orthorhombic GaAu3Cu4 in Immm, No. 71
functional: r2SCAN
plasma frequency ω_p: 6.35 eV
√⟨v_F²⟩: 9.64 ×10⁵ m/s
ρλ: 12.2 ×10⁻¹⁶ Ω m²
lowest free-carrier plasma energy: 5.44 eV
maximum plasma frequency: 6.92 eV
electrical resistivity times electron mean free path (ρ·λ) for transport along the best axis: 10.6 ×10⁻¹⁶ Ω m²

orthorhombic IrNi2Sr in Pmmn, No. 59
functional: r2SCAN
plasma frequency ω_p: 2.50 eV
√⟨v_F²⟩: 2.89 ×10⁵ m/s
ρλ: 23.5 ×10⁻¹⁶ Ω m²
lowest free-carrier plasma energy: 0.66 eV
maximum plasma frequency: 3.35 eV
electrical resistivity times electron mean free path (ρ·λ) for transport along the best axis: 12.9 ×10⁻¹⁶ Ω m²

Ba5MgAg2 in I4/mcm
functional: r2SCAN
plasma frequency ω_p: 1.45 eV
√⟨v_F²⟩: 2.18 ×10⁵ m/s
ρλ: 55.4 ×10⁻¹⁶ Ω m²
lowest free-carrier plasma energy: 1.40 eV
maximum plasma frequency: 1.48 eV
electrical resistivity times electron mean free path (ρ·λ) for transport along the best axis: 53.5 ×10⁻¹⁶ Ω m²

ScRhIrGa in Pmmm
functional: r2SCAN
plasma frequency ω_p: 3.14 eV
√⟨v_F²⟩: 6.82 ×10⁵ m/s
ρλ: 35.3 ×10⁻¹⁶ Ω m²
lowest free-carrier plasma energy: 2.74 eV
maximum plasma frequency: 3.81 eV
electrical resistivity times electron mean free path (ρ·λ) for transport along the best axis: 24.3 ×10⁻¹⁶ Ω m²

dhcp palladium
functional: r2SCAN
plasma frequency ω_p: 6.05 eV
√⟨v_F²⟩: 3.94 ×10⁵ m/s
ρλ: 6.85 ×10⁻¹⁶ Ω m²
lowest free-carrier plasma energy: 5.42 eV
maximum plasma frequency: 6.34 eV
electrical resistivity times electron mean free path (ρ·λ) for transport along the best axis: 6.32 ×10⁻¹⁶ Ω m²
observed: Pd (Fm-3m): plasma energy = 5.46 eV (Drude fit by eye to infrared optical constants)

orthorhombic SnPdMg in Pnma, No. 62
functional: r2SCAN
plasma frequency ω_p: 4.79 eV
√⟨v_F²⟩: 8.05 ×10⁵ m/s
ρλ: 18.2 ×10⁻¹⁶ Ω m²
lowest free-carrier plasma energy: 3.86 eV
maximum plasma frequency: 5.95 eV
electrical resistivity times electron mean free path (ρ·λ) for transport along the best axis: 12.3 ×10⁻¹⁶ Ω m²

La3Ni2Pd2Si4 in Immm
functional: r2SCAN
plasma frequency ω_p: 3.46 eV
√⟨v_F²⟩: 3.78 ×10⁵ m/s
ρλ: 16.5 ×10⁻¹⁶ Ω m²
lowest free-carrier plasma energy: 3.15 eV
maximum plasma frequency: 3.67 eV
electrical resistivity times electron mean free path (ρ·λ) for transport along the best axis: 14.3 ×10⁻¹⁶ Ω m²

MoMnRuAl in F-43m
functional: r2SCAN
plasma frequency ω_p: 2.82 eV
√⟨v_F²⟩: 2.78 ×10⁵ m/s
ρλ: 19.5 ×10⁻¹⁶ Ω m²

monoclinic Cu3Pd9La in C2/m, No. 12
functional: r2SCAN
plasma frequency ω_p: 3.28 eV
√⟨v_F²⟩: 3.05 ×10⁵ m/s
ρλ: 15.8 ×10⁻¹⁶ Ω m²
lowest free-carrier plasma energy: 2.98 eV
maximum plasma frequency: 3.55 eV
electrical resistivity times electron mean free path (ρ·λ) for transport along the best axis: 14.0 ×10⁻¹⁶ Ω m²

tetragonal Zn9Pd2Y in I41/amd, No. 141
functional: r2SCAN
plasma frequency ω_p: 3.55 eV
√⟨v_F²⟩: 4.14 ×10⁵ m/s
ρλ: 17.8 ×10⁻¹⁶ Ω m²
lowest free-carrier plasma energy: 3.31 eV
maximum plasma frequency: 3.67 eV
electrical resistivity times electron mean free path (ρ·λ) for transport along the best axis: 17.2 ×10⁻¹⁶ Ω m²

rhombohedral Hf4CuN3 in R-3m, No. 166
functional: r2SCAN
plasma frequency ω_p: 2.88 eV
√⟨v_F²⟩: 3.99 ×10⁵ m/s
ρλ: 26.9 ×10⁻¹⁶ Ω m²
lowest free-carrier plasma energy: 2.68 eV
maximum plasma frequency: 2.98 eV
electrical resistivity times electron mean free path (ρ·λ) for transport along the best axis: 26.7 ×10⁻¹⁶ Ω m²

hexagonal Ag2PtPd in P63/mmc, No. 194
functional: r2SCAN
plasma frequency ω_p: 6.44 eV
√⟨v_F²⟩: 7.65 ×10⁵ m/s
ρλ: 9.62 ×10⁻¹⁶ Ω m²
lowest free-carrier plasma energy: 4.93 eV
maximum plasma frequency: 7.08 eV
electrical resistivity times electron mean free path (ρ·λ) for transport along the best axis: 7.78 ×10⁻¹⁶ Ω m²

trigonal Zn2Ag4Mg2Ba3 in P-3m1, No. 164
functional: r2SCAN
plasma frequency ω_p: 3.77 eV
√⟨v_F²⟩: 5.09 ×10⁵ m/s
ρλ: 20.9 ×10⁻¹⁶ Ω m²
lowest free-carrier plasma energy: 3.08 eV
maximum plasma frequency: 4.07 eV
electrical resistivity times electron mean free path (ρ·λ) for transport along the best axis: 17.8 ×10⁻¹⁶ Ω m²

tetragonal SnAu2Mg2 in P4/mbm, No. 127
functional: r2SCAN
plasma frequency ω_p: 6.84 eV
√⟨v_F²⟩: 11.3 ×10⁵ m/s
ρλ: 12.4 ×10⁻¹⁶ Ω m²
lowest free-carrier plasma energy: 6.63 eV
maximum plasma frequency: 7.23 eV
electrical resistivity times electron mean free path (ρ·λ) for transport along the best axis: 11.3 ×10⁻¹⁶ Ω m²

monoclinic La4Te3 in C2/m, No. 12
functional: r2SCAN+rVV10
plasma frequency ω_p: 2.39 eV
√⟨v_F²⟩: 3.47 ×10⁵ m/s
ρλ: 33.1 ×10⁻¹⁶ Ω m²
lowest free-carrier plasma energy: 2.09 eV
maximum plasma frequency: 2.55 eV
electrical resistivity times electron mean free path (ρ·λ) for transport along the best axis: 29.3 ×10⁻¹⁶ Ω m²

tetragonal AlNi9Ge2 in P4/mmm, No. 123
functional: r2SCAN
plasma frequency ω_p: 2.04 eV
√⟨v_F²⟩: 1.70 ×10⁵ m/s
ρλ: 25.4 ×10⁻¹⁶ Ω m²
lowest free-carrier plasma energy: 1.71 eV
maximum plasma frequency: 2.19 eV
electrical resistivity times electron mean free path (ρ·λ) for transport along the best axis: 22.1 ×10⁻¹⁶ Ω m²